Simulation summary

SmRhIn₂ in Cmcm / DFT (r2SCAN) / volume: 22.1 Å³ per atom; vs experiment: volume = 21.79 Å³/atom (diffraction)
Al2VCl8 in C2/c / r²SCAN+U+rVV10 / mean Bader basin volume (Al): 4.6 Å³ / mean Bader basin volume (V): 11.5 Å³ / mean Bader basin volume (Cl): 31.8 Å³
LaMgZn2Al in I-4m2 / DFT (r2SCAN) / interband ε2 (3 eV): 11 / interband ε2 (5 eV): 7.5
C₃₅H₂₄Cu₂N₂O₁₄ in P-1 / r²SCAN+rVV10 / mean Bader basin volume (N): 12.6 Å³ / mean Bader basin volume (H): 6.8 Å³ / mean Bader basin volume (Cu): 9.0 Å³ / mean Bader basin volume (C): 10.1 Å³ / mean Bader basin volume (O): 17.2 Å³